* hexagonal K3Sb: LDA c33 31.48 GPa, c44 5.30 GPa, Hill-averaged Poisson ratio 0.272, longitudinal wave velocity of the polycrystalline aggregate 3.118 km/s, isotropic aggregate VS 1.744 km/s, Debye temperature from elastic wave velocities 169.7 K
* β-Sn3N4 (P63/m): PBE+D3(BJ) G_Hill 28.72 GPa, E_VRH 79.04 GPa, c11 133.7 GPa, c12 110.1 GPa, c13 57.57 GPa, c33 245.7 GPa [experimental value: Sn3N4 (γ, spinel, Fd-3m): shear modulus 64 GPa (nanoindentation)]
* Mo2Se3Te (P-3m1): SevenNet-0+D3(BJ) (machine-learned potential) incompressibility 59 GPa
* GaBN2 (P-62m): rev-vdW-DF2 average electron effective mass 0.40 mₑ
* kyawthuite (BiSbO4) (C2/c), shear strain of +1.2% between the [010] and [001] directions: PBEsol+D3(BJ) (remark: doubtful) harmonic average of the effective mass of holes over crystal directions 2.086 mₑ
* YBa2Cu3O7 (Pmmm), -1.5% biaxial strain in the (010) plane: SevenNet-0 (machine-learned potential) mean atomic volume 13.5 Å³/atom [experimental value: unstrained YBa2Cu3O7 (Pmmm): volume 13.24 Å³/atom (diffraction)]
* Sr2ZrSnO6 (I4/m): GGA-PBE average electron effective mass 0.50 mₑ
* Cd5S2SeTe2 (R3m), -1.5% [0001] uniaxial strain: LDA mean atomic volume 28.0 Å³/atom